Calculated properties

crystal	space group	system	method	remark	result	lab value
MnCo2NiAl4	Cmmm	-	PBE	-	net spin moment 0.09 Bohr magnetons per atom	-
C₂GaInMn₆	P4/mmm	(001)-plane biaxial strain: +1.5%	MACE-MPA-0 (machine-learned potential)	-	energy relative to the unstrained structure 5.052 meV/atom; mean in-plane stress (negative in compression) 4.308 GPa	-
α-beryllium dibromide	-	ε_[001] = -1.5%, uniaxial	PBE+D3(BJ)	-	lattice constant a 5.508 angstrom; b-axis lattice constant 10.49 angstrom; c lattice constant 5.416 angstrom; ρ 3.584 g cm⁻³; mean NN distance 2.185 angstrom; shortest Br–neighbor distance in the first coordination shell 2.185 angstrom	BeBr2 (Ibam): a = 5.569, b = 10.405, c = 5.543 Å (diffraction, on the paper's own axes); unstrained BeBr2 (orthorhombic, Ibam): density 3.465 g/cm³ (298 K)
AlGa₂Mn	Fm3̄m	-	PBE	not the ground state	ρ 5.574 g cm⁻³; mean NN distance 2.777 angstrom; lattice constant a 6.413 angstrom; ⟨d⟩ from the Ga site to its 8 NNs 2.777 angstrom	-